First-principles data

As measured, C (Fd-3m) has a Poisson's ratio of 0.07 (diamond, indenter), a microindentation hardness of 8000 kgf/mm², or 78.45 GPa (diamond, 50 g load), a longitudinal speed of sound of 18000 m/s (diamond), a transverse speed of sound of 12.8 km/s (diamond) and a Debye temperature of 2200 K (diamond, single crystal, calorimetric). Within DFT-PBEsol, C (carbon) in Fd3̄m is found to have a Poisson's ratio (Hill average) of 0.079, a Vickers hardness (empirical estimate) of 79.64 GPa, a longitudinal speed of sound in a polycrystal of 18.03 km/s, a transverse speed of sound in a polycrystal of 12.19 km/s and an elastic Debye temperature of 2227 K.

cubic PbHfO3 in Pm-3m (at 5 GPa) was studied in revTPSS, where its Poisson's ratio (Hill average) equals 0.289, its longitudinal speed of sound in a polycrystal equals 5.590 km/s, its transverse speed of sound in a polycrystal equals 3.045 km/s and its elastic Debye temperature equals 423.6 K.

In experiments on AlSb (F-43m), the Poisson's ratio is 0.33 (zincblende), the Knoop hardness is 4 GPa, the longitudinal speed of sound is 4.85 km/s (298 K), the transverse speed of sound is 2.84 km/s and the Debye temperature is 292 K (zincblende, 300 K). zinc-blende aluminium antimonide was studied in DFT (LDA), where its Poisson's ratio (Hill average) equals 0.274, its Vickers hardness (empirical estimate) equals 4.557 GPa, its longitudinal speed of sound in a polycrystal equals 4.726 km/s, its transverse speed of sound in a polycrystal equals 2.636 km/s and its elastic Debye temperature equals 286.3 K.

Within DFT-PBE, ordered Sn₀.₈₇₅Ge₀.₁₂₅ in P4̄3m is found to have a Poisson's ratio (Hill average) of 0.263, a Vickers hardness (empirical estimate) of 3.278 GPa, a longitudinal speed of sound in a polycrystal of 3.539 km/s, a transverse speed of sound in a polycrystal of 2.007 km/s and an elastic Debye temperature of 203.5 K.